| crystal | space group | system | experimental value | functional | remark | result |
|---|---|---|---|---|---|---|
| tetragonal NaLiTeO4 | No. 82 | +2.4% axial strain in the [110] direction | - | r2SCAN | - | V/N 16.1 Å3/atom |
| In3P2As | P-3m1 | - | - | LDA | - | DOS within ~0.2 eV of EF 0.495 states/eV per atom |
| tetragonal Cs3AgAuCl2Br3 | No. 107 | - | - | r²SCAN+D4 | doubtful: the cell and its end members may not have kept one structure | energy of mixing ΔE_mix (reference states: Cs3Ag2Cl2Br3 and Cs3Au2Cl2Br3, both in space group I4/mmm) 0.765 meV atom⁻¹ |
| Ti4O | Pm-3m | - | - | HSEsol | - | computed VBM–CBM gap 0.00 eV |
| rhombohedral Ta3Mo3Pt2 | No. 155 | - | - | HSE06 | - | V/N 16.2 Å3/atom |
| monoclinic PbGeSTe | No. 8 | - | - | PBEsol | - | V/N 25.9 Å3/atom |
| Co2LiSn | Fm-3m | - | - | PBEsol | - | frequency of the lowest Γ-point optical mode (negative values denote imaginary frequencies) 200.8 cm^-1 |
| HfTiCSb | P-6m2 | - | - | PBEsol | - | elastic modulus C33 253.8 GPa; elastic modulus C44 111.4 GPa; Voigt-Reuss-Hill Poisson ratio ν_VRH 0.316; isotropic aggregate VP 4.971 km/s; transverse wave speed cT in a polycrystalline solid 2.578 km/s; elastic Debye temperature θD 342.7 K |
| rhombohedral AgFe2IO6 | No. 146 | - | - | SevenNet-0 (machine-learned potential) | - | bulk modulus 73 GPa |
| orthorhombic GaNbO4 | No. 63 | - | - | HSE06+BSE | - | binding energy E_bind of the lowest momentum-direct exciton 1.032 eV; energy of the first bright exciton 4.580 eV; RI at 589 nm (incl. excitons) 2.032 |
| monoclinic Ti2VCN2 | No. 8 | - | - | PBEsol | - | theoretical density 5.486 g cm⁻³; average distance from each atom to its closest neighbor 2.076 angstrom; unit cell dimension a 7.240 angstrom; lattice constant b 2.860 angstrom; lattice constant c 5.637 angstrom; conventional unit cell angle β 104.5 ° |
| rhombohedral Al2PSb | No. 160 | +2.4% (0001) biaxial strain, out-of-plane dimension fixed | - | LDA | - | computed VBM–CBM gap 0.34 eV |
| rhombohedral GaAlSb2 | No. 160 | +2.4% (0001) biaxial strain, out-of-plane dimension fixed | - | CAM-B3LYP | - | computed VBM–CBM gap 2.65 eV |
| triclinic MgCdGe2Bi3As | No. 1 | - | - | PET-OMat-S (machine-learned potential) | - | bulk modulus 33 GPa |
| NaLi2P | Fm-3m | - | - | PBEsol on HSE06 bands with spin–orbit coupling | - | orientation-averaged electron mobility at 300 K 143.5 cm2/V·s; isotropically averaged hole mobility (T = 300 K) 43.68 cm2/V·s |
| orthorhombic VPd2 | No. 71 | - | - | rev-vdW-DF2 | without LO-TO splitting | top zone-centre optical mode 224 cm^-1 |
| MgO2 | Pa-3 | - | MgO2 (Pa-3): optical gap 4.41 eV (nanostructure, UV-Vis absorption) | HSE06 | - | computed VBM–CBM gap 6.35 eV |
| cubic AuNbF6 | No. 225 | - | - | PBEsol | doubtful: the cell is unstable against strain in DFT | elastic modulus C11 28.62 GPa; elastic modulus C12 37.32 GPa; elastic modulus C44 -0.86 GPa |
| tetragonal Zr2AuAs4 | No. 115 | constrained to the Zr2CuAs4 lattice | - | PBEsol | without LO-TO splitting | top zone-centre optical mode 249 cm^-1 |
| hexagonal PtNiGa | No. 194 | - | - | MACE-MPA-0 (machine-learned potential) | - | E_f -0.46 eV per atom |
| tetragonal VCoGa2 | No. 123 | - | - | WC | - | computed VBM–CBM gap 0.00 eV |
| orthorhombic InAl3P3As | No. 38 | - | - | r2SCAN | - | longest As bond length in the first coordination shell 2.552 angstrom |
| rhombohedral Pb3Zn2Se2Te3 | No. 160 | constrained to the Hg3Zn2Se2Te3 lattice | - | HSE06 | - | computed min. direct gap 1.070 eV |
| monoclinic Hf3N4 | No. 12 | under biaxial strain of -1.5% in the (001) plane | unstrained Hf3N4 (I-43d): volume 10.75 Å³/atom (diffraction) | r2SCAN | - | V/N 12.8 Å3/atom |
| AlBP2 | R3m | - | - | r2SCAN | - | computed min. direct gap 1.833 eV |
| KGaAsH | P3m1 | - | - | PET-OMAD-S (machine-learned potential) | - | frequency of the lowest Γ-point optical mode (negative values denote imaginary frequencies) 119.2 cm^-1 |
| orthorhombic ZnGeN2 | - | under biaxial strain of +0.75% in the (001) plane | ZnGeN2 (Pna21): a = 5.454, b = 6.441, c = 5.194 Å (diffraction, on the paper's own axes) | r2SCAN | - | unit cell dimension a 5.487 angstrom; lattice constant b 6.473 angstrom; lattice constant c 5.169 angstrom; theoretical density 6.006 g cm⁻³; average distance from each atom to its closest neighbor 1.905 angstrom; shortest bond length from Ge to its first coordination sphere 1.858 angstrom |
| rhombohedral PbSi7C8 | No. 160 | - | - | r2SCAN | - | frequency of the lowest Γ-point optical mode (negative values denote imaginary frequencies) 61.72 cm^-1; directionally averaged lattice thermal conductivity κL at 300 K 131.6 W/mK; lattice thermal conductivity perpendicular to the c axis at 300 K 182.2 W/mK; c-axis phonon thermal conductivity κph at T = 300 K 30.47 W/mK; isotopically pure lattice thermal conductivity κ_pure at 300 K, averaged over x, y and z 144.2 W/mK |
| Ag4SiGeSe2S4 | Cm | - | - | r2SCAN | - | theoretical density 4.916 g cm⁻³; average distance from each atom to its closest neighbor 2.303 angstrom; unit cell dimension a 7.196 angstrom; lattice constant b 11.81 angstrom; lattice constant c 7.199 angstrom; conventional unit cell angle β 115.4 ° |
| hexagonal NaBrF2 | No. 194 | - | - | BEEF-vdW | - | E_f -1.83 eV per atom |
| Nb2GaC MAX phase | No. 194 | under biaxial strain of +2.4% in the (10-10) plane | - | r2SCAN | - | V/N 14.9 Å3/atom |
| MgTa2C | R-3m | - | - | HSEsol | - | computed VBM–CBM gap 0.00 eV |